First-principles data

Formula; Symmetry; System; measured; Functional; Remark; Volume [Å^3/atom]
B20 RuGe; -; -; -; DFT-LDA; -; 14
Pb₂ZrTiO₆ (PZT 50/50); Amm2; uniaxial strain ∥ [100]: +2%; -; DFT-LDA; -; 13
anatase titanium dioxide; -; -; volume = 11.17 Å³/atom (diffraction); PET-OMAD-S (machine-learned potential); -; 11
Y2Si3N4O3; P-421m; -; -; DFT (PBE); -; 12
AlGa₂As₃; P3m1; -; -; PET-MAD-S 1.6+D3(BJ) (machine-learned potential); -; 22
VTi₂Hf₂N₅; R3m; -; -; DFT (PBE); -; 10
InGaSb2; P3m1; -; -; MS2; -; 31
MoTiS₄; Pm; -; -; optB88-vdW; -; 19
Ni₂CoRuSi₈; P4mm; -4.5% equibiaxial strain in (100); -; DFT (PBEsol); -; 13
Pd₃Co₅; Pm; +1% equibiaxial strain in (100); -; DFT (PBEsol); -; 12
CsCl-type TlCa; Pm3̄m; -; volume = 28.47 Å³/atom (diffraction); SCAN; -; 28
SnCdAu₂S₄; I4̄2m; -; -; PET-OMat-S+D3(BJ) (machine-learned potential); -; 24
hcp silver; P6₃/mmc; +1.5% equibiaxial strain in (0001); unstrained Ag (P63/mmc): volume = 17.81 Å³/atom (diffraction); DFT (r2SCAN); -; 18
Ni3Sn-type AlLa₃; -; -; -; PET-OMat-S (machine-learned potential); -; 31
Nb2V2CN3; Imm2; -1.5% uniaxial strain along [001]; -; DFT (r2SCAN); -; 10
Ni₃RuSi₈; Cmmm; -; -; DFT (PBE); -; 14
NbRuBa₂O₆; P4/mmm; -; -; MACE-MPA-0 (machine-learned potential); -; 14
Ni₈SiGe₃; P6̄m2; -; -; SevenNet-l3i5 (machine-learned potential); -; 12
Fe5Ni3; C222; +2% biaxial strain in the (001) plane; -; SevenNet-0 (machine-learned potential); -; 12
BaSrZr2O6; Pmm2; -; -; DFT (PBEsol); -; 14
Ni₆FeMn; P4/mmm; +1.5% equibiaxial strain in (001); -; SevenNet-0 (machine-learned potential); -; 11
GeSSe; P3m1; -; -; DFT-LDA; -; 20
ZnPb₂F₆; I4/mmm; at 2.5 GPa; -; r²SCAN+rVV10; -; 13
SnSi₃; R3m; uniaxial strain ∥ [112̄0]: +1%; -; AM05; -; 24
YbSi; Cmcm; +1% equibiaxial strain in (100); -; DFT (r2SCAN); -; 23
spinel cobalt(II,III) oxide; -; -; volume = 9.37 Å³/atom (diffraction); DFT (PBEsol); not the ground state; 9
GaReZn₄; F4̄3m; -; -; DFT (PBEsol); -; 14
Li6ZnO4; P42/nmc; -; -; PBEsol+U; -; 9
LaLuO₃ (lanthanum lutetium oxide); P3m1; -; -; DFT (PBE); -; 15
Gd3Cu3Bi4; I-43d; -; -; PBE+U; -; 24
Al₈WTaTi₂; Imm2; -; -; PET-OMat-S (machine-learned potential); -; 16
hexagonal tungsten carbide; -; at 12 GPa; WC (P-6m2) at ambient pressure: volume = 10.38 Å³/atom (diffraction); DFT (PBE); -; 10